Computed values

* cubic ScPtPdIn (F$\bar{4}$3m, No. 216), -1.2% (111) biaxial strain: r²SCAN+SOC cell volume per atom 17 Å3/atom
* wurtzite aluminum antimonide: PBEsol cell volume per atom 29 Å3/atom [experimental value: AlSb (F-43m): volume = 28.86 Å³/atom (diffraction)]
* orthorhombic AlNiCu$_2$ (Pmm2, No. 25): optPBE-vdW cell volume per atom 12 Å3/atom
* orthorhombic LaGaOSe$_2$ (Pbcm, No. 57): PBEsol cell volume per atom 20 Å3/atom
* orthorhombic MgHfGeO$_5$ (Cmc2$_1$, No. 36): r²SCAN cell volume per atom 12 Å3/atom
* tetragonal CdHg$_3$Se$_4$ (I$\bar{4}$2m, No. 121): Stillinger-Weber (force field) cell volume per atom 28 Å3/atom
* orthorhombic HfZr$_2$MoN$_4$ (Pmmm, No. 47): SevenNet-0 (machine-learned potential) cell volume per atom 12 Å3/atom
* tetragonal CuPd$_3$ (I4/mmm, No. 139): r²SCAN cell volume per atom 14 Å3/atom
* orthorhombic CoRh$_2$Ni$_3$Zn$_6$ (Immm, No. 71): PBEsol cell volume per atom 12 Å3/atom
* β-gallia, -4.5% (001) biaxial strain: GFN1-xTB (tight binding) cell volume per atom 11 Å3/atom [experimental value: unstrained Ga2O3 (C2/m): volume = 10.44 Å³/atom (273 K, diffraction)]
* orthorhombic MgZnSSe (Pmm2, No. 25), under an applied pressure of 2 GPa: r²SCAN cell volume per atom 22 Å3/atom
* tetragonal Cu$_2$MgGeTe$_4$ (I$\bar{4}$2m, No. 121): PBEsol cell volume per atom 28 Å3/atom
* Ag3Zn2Al (Cmmm): r²SCAN+D3(BJ)-ATM+SOC cell volume per atom 15 Å3/atom
* GeC (P42/mnm): PBEsol+D3(BJ) cell volume per atom 13 Å3/atom
* TaNbW2Mo8 (P-1), +2.4% biaxial strain in the (100) plane: BEEF-vdW cell volume per atom 17 Å3/atom
* tetragonal Ba$_2$MnZn$_2$As$_2$O$_2$ (I4/mmm, No. 139): PET-OMat-S (machine-learned potential) cell volume per atom 20 Å3/atom